{"compound": "GdAgPb", "space_group": "No. 194", "system": "fixed GdCuPb cell", "method": "GGA-PBE", "calculated energy gap [eV]": 0.00}
{"compound": "Si6GeC5", "space_group": "No. 157", "system": "(0001) plane strained biaxially by -2%", "method": "DFT-LDA", "calculated energy gap [eV]": 1.25}
{"compound": "ReAg2Cl6", "space_group": "No. 148", "system": "(0001) plane strained biaxially by -2.4%", "method": "HSE06@PBE", "calculated energy gap [eV]": 2.22}
{"compound": "Rb2InScSe4", "space_group": "No. 121", "method": "r2SCAN meta-GGA", "calculated energy gap [eV]": 2.66}
{"compound": "Ni2In3", "space_group": "No. 164", "system": "(0001) in-plane biaxial strain of +2%, no out-of-plane cell relaxation", "method": "r2SCAN+rVV10", "calculated energy gap [eV]": 0.00}
{"compound": "SrPbTi2O6", "space_group": "No. 25", "method": "LAK", "calculated energy gap [eV]": 2.83, "lab value": "Pb0.5Sr0.5TiO3 (alloy): optical gap = 3.55 eV (film)"}
{"compound": "In2Ga3AlSb6", "space_group": "No. 8", "system": "[010]–[100] shear strain: +3.6%", "method": "GGA-PBE", "calculated energy gap [eV]": 0.00}
{"compound": "beta-Si3N4", "space_group": "P63/m", "system": "at 4 GPa, started as P63", "method": "DFT-LDA", "calculated energy gap [eV]": 4.22, "lab value": "Si3N4 (amorphous) at ambient pressure: band gap = 5.0 eV (298 K)"}
{"compound": "In2S", "space_group": "Pn-3m", "method": "PBE+D3", "calculated energy gap [eV]": 0.00}
{"compound": "MgGeN2 (magnesium germanium nitride)", "space_group": "No. 156", "system": "pressurized to 2 GPa", "method": "DFT-LDA", "calculated energy gap [eV]": 0.22, "lab value": "MgGeN2 (Pna21): band gap = 4.28 eV (film, optical transmittance)"}
{"compound": "BiVO4 (BVO)", "space_group": "No. 125", "system": "(001) plane strained biaxially by +2%", "method": "HSE06 hybrid DFT", "calculated energy gap [eV]": 2.39}
{"compound": "AlBN2", "space_group": "No. 189", "method": "PBE+D2", "calculated energy gap [eV]": 2.57}
{"compound": "HfVRe", "space_group": "No. 74", "system": "+1% [100] uniaxial strain", "method": "optB88-vdW", "calculated energy gap [eV]": 0.00}
{"compound": "ScGa2AlO6", "space_group": "No. 8", "system": "(100) plane strained biaxially by +1.5%", "method": "HSE06 hybrid DFT", "calculated energy gap [eV]": 4.32}
{"compound": "gamma-indium(III) sulfide", "system": "(0001) plane strained biaxially by -1%", "method": "GLLB-SC", "calculated energy gap [eV]": 1.42, "lab value": "In2S3 (γ, P-3m1): optical gap = 1.88 eV (300 K, As-doped, absorption)"}
{"compound": "Cd2BeSeTe2", "space_group": "P3m1", "method": "WC", "calculated energy gap [eV]": 0.40}
{"compound": "ordered Mg0.25Zn0.75S0.5Se0.5", "space_group": "No. 156", "system": "uniaxial ε_[0001] = -2.25%, ε⊥ = 0", "method": "GGA-PBE", "calculated energy gap [eV]": 1.59}
{"compound": "AlB4N4P", "space_group": "No. 160", "system": "(0001) plane strained biaxially by +1.5%", "method": "r2SCAN meta-GGA", "calculated energy gap [eV]": 0.15}
{"compound": "ordered WSe0.5Te1.5", "space_group": "No. 156", "method": "GW (G0W0@PBE)", "remark": "doubtful", "calculated energy gap [eV]": 0.86}
{"compound": "h-boron nitride", "space_group": "No. 194", "system": "(0001) plane strained biaxially by +2.4%", "method": "r2SCAN meta-GGA", "calculated energy gap [eV]": 3.95, "lab value": "unstrained BN (hexagonal, P63/mmc): band gap = 6.4 eV (approximate)"}
{"compound": "TiNF", "space_group": "F-43m", "system": "on the lattice of ZrNF", "method": "WC", "calculated energy gap [eV]": 1.38}
{"compound": "NaBiTe2", "space_group": "No. 123", "method": "PBE0", "remark": "doubtful: the step to a band edge, which was taken from another method's bands, may not hold here", "calculated energy gap [eV]": 0.73}
{"compound": "ordered Zr1.5Ti1.5CN2", "space_group": "No. 8", "system": "+3% [010] uniaxial strain", "method": "r2SCAN meta-GGA", "calculated energy gap [eV]": 0.00}
{"compound": "21R-SiC", "space_group": "R3m", "method": "GFN1-xTB (tight binding)", "calculated energy gap [eV]": 2.20, "lab value": "band gap = 2.86 eV (21R, exciton energy gap, at 4.2 or 6 K)"}